Task: estimate the HSE06 hybrid DFT result for SrMnO₃ [Pnma, no. 62].
Answer: calculated smallest valence-to-conduction band separation at the same k-point 4.18 eV
In experiments on SrMnO3 (4H hexagonal perovskite, P63/mmc), the band gap is 2.5 eV (film, UV-Vis transmission).

Q: What does HSE06 hybrid DFT give for BaLuAuSe₃ [Cmcm, no. 63]?
A: The calculated smallest valence-to-conduction band separation at the same k-point is 2.20 eV.